MS-B86bl predicts that Pd4AuSn in C2 has a formation energy per atom of -0.35 eV/atom.
DFT-HSE06 predicts that Ta2PtPd in Cmmm (+1.5% equibiaxial strain in (001)) has a density of states N(E) averaged over approximately EF ± 0.2 eV of 0.493 states/eV per atom, a Fermi-surface average of vF of 6.455 10⁵ m/s and a half-trace of the in-plane stress tensor (compression negative) of 7.656 GPa.
r²SCAN+D3(BJ) gives Sr4AgAs in P2/m a density of states N(E) averaged over approximately EF ± 0.2 eV of 0.570 states/eV per atom, an isotropic shear modulus μ (Hill approximation) of 7.89 GPa, a Hill-averaged Young's modulus of 20.72 GPa, a VRH Poisson's ratio of 0.314, a longitudinal wave velocity of the polycrystalline aggregate of 2.870 km s⁻¹ and a transverse sound velocity vt of the polycrystalline aggregate of 1.496 km s⁻¹.
DFT-PBEsol predicts that wurtzite carborundum (-0.75% equibiaxial strain in (11-20)) has a volume per atom of 10.3 Å³ per atom. In the lab, unstrained SiC (P63mc) shows a volume of 10.34 Å³/atom (diffraction).
PET-OMat-S (machine-learned potential) gives Zr4W in I4/m a volume per atom of 21.6 Å³ per atom.
SCAN predicts that Ca6ZrS8 in Fm-3m has a harmonic average of the effective mass of holes over crystal directions of 0.677 m_e.
DFT-PBEsol predicts that ordered MgTe0.25Se0.75 in Pm-3m (-1% equibiaxial strain in (111)) has a volume per atom of 21.4 Å³ per atom.
rMS-RPBEl predicts that Ti2Pt in I4/mmm has a density of states N(E) averaged over approximately EF ± 0.2 eV of 0.554 states/eV per atom and a Fermi-surface average of vF of 5.084 10⁵ m/s.
DFT-PBEsol gives Zr8Pt2AgAu in I4/mmm (remark: without LO-TO splitting) a highest-frequency Γ mode without LO–TO splitting of 231 cm^-1.
PET-MAD-S 1.6 (machine-learned potential) predicts that CaLa2Cu in P4mm has a lowest optical phonon frequency at Γ (imaginary shown as negative) of 55.75 cm^-1.
DFT (LDA) gives Ti4Ta4SiGe3 in Amm2 (on the lattice of Zr4Ta4SiGe3) a density of states N(E) averaged over approximately EF ± 0.4 eV of 0.695 states/eV per atom.
DFT-HSE06 gives Y8Ru2CoNi in P422 a volume per atom of 24.1 Å³ per atom.
DFT-PBEsol gives NaAgZnSnS4 in I-4 (remark: without LO-TO splitting) a highest-frequency Γ mode without LO–TO splitting of 336 cm^-1.
DFT-r2SCAN predicts that wurtzite CdSe in P63mc (+2.25% shear strain between [1-100] and [0001]) (remark: doubtful) has a phonon thermal conductivity perpendicular to the c-axis at 300 K of 7.299 W/m-K. Experimentally, unstrained CdSe (hexagonal, point group 6mm, P63mc) has a thermal conductivity of 6.2 W/(m K) (single crystal, in the basal plane, 293 K).
DFT-HSE06 gives Sr2Sc3InO8 in Cm (+1.5% equibiaxial strain in (100)) a longest O–neighbour distance in the first coordination sphere of 2.313 Å and an out-of-plane strain ε⊥ for the (100) orientation of -1.173 %.
RPA@r²SCAN predicts that magnesium boronitride in P4/mmm (relaxed from P4/mmm) has a formation energy per atom of -0.97 eV/atom.
DFT-PBEsol predicts that Be3ZnSe4 in P-43m (at 4 GPa) has a volume per atom of 17.4 Å³ per atom.
rev-vdW-DF2 predicts that PbGe4SeTe4 in I4/mmm has a formation energy per atom of -0.23 eV/atom.
PET-MAD-S 1.6+D3(BJ) (machine-learned potential) gives LiTaRuSi in F-43m an incompressibility of 194 GPa.
DFT-r2SCAN gives LiAg4F5 in I4/m a lowest optical phonon frequency at Γ (imaginary shown as negative) of -130.4 cm^-1.
PET-MAD-S 1.6 (machine-learned potential) gives LaSr2Ca3 in P4/mmm an elastic stiffness constant C44 of 16.93 GPa, a VRH Poisson's ratio of 0.293, a longitudinal wave velocity of the polycrystalline aggregate of 2.970 km s⁻¹, a transverse sound velocity vt of the polycrystalline aggregate of 1.607 km s⁻¹ and a θD from elastic constants of 149.5 K.
DFT-PBEsol predicts that W3NbSi8 in P4/mmm has a bulk resistivity at room temperature of 19.3 μΩ·cm.
DFT-r2SCAN predicts that NbZn2Ag in P4/mmm has a bulk resistivity at room temperature of 12.8 μΩ·cm.
SG4 gives MgHg3S2Te2 in Pm (+1.6% equibiaxial strain in (001)) (remark: without LO-TO splitting) a highest-frequency Γ mode without LO–TO splitting of 344 cm^-1.